Task: estimate the r²SCAN result for tetragonal VIr.
Answer: site magnetic moment (max.) 0.67 μB, saturation magnetization 0.00 T, absolute spin polarisation at the Fermi level 0.0 % and ferromagnetic stabilization energy relative to the lowest competing magnetic order -15 meV per magnetic atom

Task: estimate the r2SCAN+U result for orthorhombic Li₂NiTiO₄ [Imma, no. 74].
Answer: site magnetic moment (max.) 1.65 μB, saturation magnetization 0.00 T and ferromagnetic stabilization energy relative to the lowest competing magnetic order -123 meV per magnetic atom

Q: What does GGA-PBE give for cubic CrRh₆ZnC [F-43m, no. 216]?
A: The site magnetic moment (max.) is 2.61 μB, the saturation magnetization is 0.18 T, the absolute spin polarisation at the Fermi level is 19 % and the ferromagnetic stabilization energy relative to the lowest competing magnetic order is 129 meV per magnetic atom.

Q: What does GGA-PBE give for L21 Co₂ZrGa?
A: The site magnetic moment (max.) is 0.62 μB, the saturation magnetization is 0.21 T, the absolute spin polarisation at the Fermi level is 95 % and the ferromagnetic stabilization energy relative to the lowest competing magnetic order is 10 meV per magnetic atom.

Q: What does r²SCAN give for triclinic La₂MnCrO₆ [P-1, no. 2]?
A: The site magnetic moment (max.) is 3.18 μB, the saturation magnetization is 0.00 T and the ferromagnetic stabilization energy relative to the lowest competing magnetic order is -40 meV per magnetic atom.

Task: estimate the r2SCAN+U result for LaYNi2O6 [R3].
Answer: site magnetic moment (max.) 1.44 μB, saturation magnetization 0.21 T and ferromagnetic stabilization energy relative to the lowest competing magnetic order 35 meV per magnetic atom

Q: What does r2SCAN+U give for NiMn2VO6 [P1]?
A: The site magnetic moment (max.) is 3.35 μB, the saturation magnetization is 0.81 T and the ferromagnetic stabilization energy relative to the lowest competing magnetic order is -22 meV per magnetic atom.

Task: estimate the r2SCAN+U result for corundum-type Mn2O3 [R-3c].
Answer: site magnetic moment (max.) 3.60 μB, saturation magnetization 1.81 T, absolute spin polarisation at the Fermi level 100 % and ferromagnetic stabilization energy relative to the lowest competing magnetic order 65 meV per magnetic atom
As measured, Mn2O3 (Pbca) has an ordered moment of 4.2 μB (for Mn, 2 K, neutron powder diffraction).

Q: What does r2SCANh give for HfTiCoH4 [R3m]?
A: The site magnetic moment (max.) is 1.35 μB and the saturation magnetization is 0.54 T.

Q: What does r2SCAN+U give for monoclinic MnCrF₅ [C2/c, no. 15] (remark: the magnetic order is undecided)?
A: The site magnetic moment (max.) is 4.18 μB, the saturation magnetization is 1.03 T and the ferromagnetic stabilization energy relative to the lowest competing magnetic order is 0.0 meV per magnetic atom.

Q: What does GGA-PBE give for Li3CuMn2S4 [P-42m]?
A: The site magnetic moment (max.) is 3.78 μB, the saturation magnetization is 0.00 T and the ferromagnetic stabilization energy relative to the lowest competing magnetic order is -227 meV per magnetic atom.

Q: What does r²SCAN give for L12 CrNi₃?
A: The site magnetic moment (max.) is 2.56 μB, the saturation magnetization is 0.59 T, the absolute spin polarisation at the Fermi level is 89 % and the ferromagnetic stabilization energy relative to the lowest competing magnetic order is 23.3 meV per magnetic atom.